Calculated properties

Q: What does DFT (PBEsol) give for TiPtTe4 (P2/m) (at 6 GPa)?
A: The density of states within about 0.2 eV of the Fermi energy is 0.585 states/eV per atom and the highest spin magnetic moment among all atomic sites is 0.000 μ_B.

Task: estimate the hybrid DFT (HSE06) result for Mg5Cd3S8 (P222).
Answer: calculated band-gap energy 3.53 eV

Q: What does DFT (r2SCAN) give for CaMn2Sb2 (P-3m1)?
A: The V/N is 26.5 A^3/atom.

Q: What does WC give for Ru2Pd5Ge2Si2 (P3m1) (lattice parameters set to Ru2Ni5Ge2Si2 values)?
A: The density of states within about 0.4 eV of the Fermi energy is 0.381 states/eV per atom.

Q: What does RPBE give for NiCuIn (P3m1) (at 10 GPa)?
A: The density of states within about 0.4 eV of the Fermi energy is 0.472 states/eV per atom.

Q: What does DFT (PBEsol) give for Li2TaNbS6 (R3)?
A: The D_calc is 4.296 g/cm3, the mean nearest-neighbor separation is 2.374 Å, the unit-cell parameter a is 6.232 Å, the lattice parameter c is 33.11 Å and the mean bond length between the S site and its 4 nearest neighbours is 2.490 Å.

Experimentally, WO2 (P21/c) has a volume of 11.09 Å³/atom (diffraction).
Task: estimate the PBE+D3(BJ) result for WO2 (Fm-3m).
Answer: V/N 9.9 A^3/atom

Measurements on InP (F-43m) find a volume of 25.27 Å³/atom (diffraction).
Q: What does GFN1-xTB (tight binding) give for wurtzite InP (P63mc)?
A: The V/N is 26.7 A^3/atom.

Q: What does EAM (force field) give for Fe2CoPd2 (I4mm) (remark: without LO-TO splitting)?
A: The highest-frequency Γ mode without LO–TO splitting is 279 1/cm.

Q: What does GFN1-xTB (tight binding) give for Ge5Si3 (P3m1) (uniaxial ε_[11-20] = -2.4%, ε⊥ = 0)?
A: The lowest zone-center optical phonon frequency (negative if imaginary) is 45.33 1/cm.

Task: estimate the hybrid DFT (HSE06) result for Sr2PbSnO6 (Fm-3m) (lattice parameters set to Sr2TiSnO6 values).
Answer: calculated band-gap energy 2.63 eV

Q: What does DFT (PBEsol) give for TiVO4 (P-421m) (+3% axial strain in the [110] direction)?
A: The ⟨ε⊥⟩ is -0.292 %.

Q: What does DFT (PBEsol) give for a 2D slab of BiSbS3 (+1.5% in-plane uniaxial strain perpendicular to the shortest lattice vector)?
A: The mean nearest-neighbor separation is 2.724 Å, the thickness t measured between outermost atomic centres is 6.495 Å, the shortest Bi–X distance (X in the first shell) is 2.712 Å, the first-shell Bi bond distance (max.) is 2.954 Å and the in-plane strain perpendicular to the loading direction is -0.394 %.

Experiment gives GaP (wurtzite, P63mc) a band gap of 2.13 eV (nanostructure, 4 K).
Task: estimate the GW (G0W0@PBE) result for hexagonal gallium phosphide (uniaxial ε_[11-20] = +1%, ε⊥ = 0).
Answer: calculated direct gap Eg,dir 2.043 eV

Task: estimate the DFT (r2SCAN) result for Hf4WSi5 (R-3m).
Answer: density of states within about 0.2 eV of the Fermi energy 0.207 states/eV per atom

Task: estimate the DFT (LDA) result for BST50 (BaSrTi2O6) (Fm-3m) ((110) biaxial strain, ε∥ = +2.4%, ε⊥ = 0).
Answer: energy difference ΔE with respect to the unstrained lattice 18.38 meV/atom and half-trace of the in-plane stress tensor (compression negative) 10.16 GPa

Task: estimate the DFT (r2SCAN) result for indium phosphate (InPO4) (P3121) (shear strain of +4.5% between the [1-100] and [11-20] directions) (remark: doubtful).
Answer: harmonic average of the effective mass of holes over crystal directions 3.086 m_e

Q: What does HSE06@PBE give for Mg3ZnS3Se (Pmm2) (under biaxial strain of -1% in the (001) plane)?
A: The calculated direct gap Eg,dir is 3.635 eV.

Q: What does MACE-MPA-0 (machine-learned potential) give for CoRuNi2Ge4 (Pm)?
A: The V/N is 14.0 A^3/atom.

Q: What does DFT (r2SCAN) give for Ge3Si3N8 (Cc) (at 5 GPa) (remark: doubtful)?
A: The harmonic average of the effective mass of holes over crystal directions is 1.367 m_e.

Q: What does DFT (PBEsol) give for Sr2ZrTiO6 (P4/mcc)?
A: The V/N is 12.8 A^3/atom.

Task: estimate the DFT (PBEsol) result for a 2D slab of tungsten diselenide (WSe2) (+0.5% equibiaxial in-plane strain).
Answer: harmonic average of the effective mass of holes over crystal directions 0.431 m_e, energy difference ΔE with respect to the unstrained lattice 0.693 meV/atom and mean in-plane 2D stress (positive = tensile) 0.752 N/m

Q: What does PBE+D3(BJ) give for AlB5N6 (P-6m2)?
A: The V/N is 9.9 A^3/atom.

Task: estimate the DFT (PBE) result for ScBiAl2O6 (R32).
Answer: D_calc 6.423 g/cm3, mean nearest-neighbor separation 1.973 Å, unit-cell parameter a 5.295 Å, lattice parameter c 12.90 Å and mean bond length between the Sc site and its 12 nearest neighbours 2.654 Å